First-principles data

| Formula | Space group | experiment | Theory | Shear modulus G [GPa] | Modulus of elasticity [GPa] |
|---|---|---|---|---|---|
| LiCa4B3N6 | Im-3m | - | r2SCAN | 53 | 132 |
| TiMoB2 | Amm2 | - | r²SCAN+rVV10 | 229 | 541 |
| Cr2O3 | R-3c | shear modulus 129 GPa, Young's modulus 276 GPa (possibly elevated) | r2SCAN | 118 | 304 |
| ThCu3 | P63/mmc | - | r2SCAN | 27 | 74 |
| CdSnGeAsP | P1 | - | r2SCAN | 30 | 78 |
| LaGaBiSb | C2221 | - | r²SCAN+rVV10 | 37 | 92 |
| ThCl2 | P63/mmc | - | r²SCAN+rVV10 | 18 | 45 |
| Cu5Si | P-62m | - | r²SCAN+rVV10 | 49 | 135 |
| RuCd3Zn4Sn8Sb16 | I-4 | - | r²SCAN+rVV10 | 19 | 50 |
| Cs8FeAu8I16Br7 | P1 | - | r²SCAN+rVV10 | 6 | 16 |
| C15 ScAl2 | - | - | r2SCAN | 80 | 187 |
| SrMg9Ga3 | C2/m | - | r2SCAN | 26 | 64 |
| BaAl2O4 | P21/c | - | r2SCAN | 43 | 113 |
| SiAs4Te7 | P-3m1 | - | r²SCAN+D4 | 25 | 61 |
| TiSnSb | Fddd | - | r²SCAN+rVV10 | 56 | 141 |
| La4Sb2Te | I-42d | - | r²SCAN+rVV10 | 31 | 79 |
| RhIr5 | Cmmm | - | r2SCAN | 225 | 560 |
| TbNiGa4 | Cmcm | - | r2SCAN | 54 | 136 |
| CaScO(BO3) | Pnma | - | r2SCAN | 55 | 144 |
| Ti4TaAl3 | P4/mmm | - | r2SCAN | 54 | 142 |
| Li2AgSn2 | I41/amd | - | r2SCAN | 23 | 60 |
| Sr6SnO8 | Fm-3m | - | r2SCAN | 55 | 139 |
| YNi4Ge2 | P42/mnm | - | r2SCAN | 64 | 168 |
| D022-TiGa3 | - | - | r2SCAN | 84 | 202 |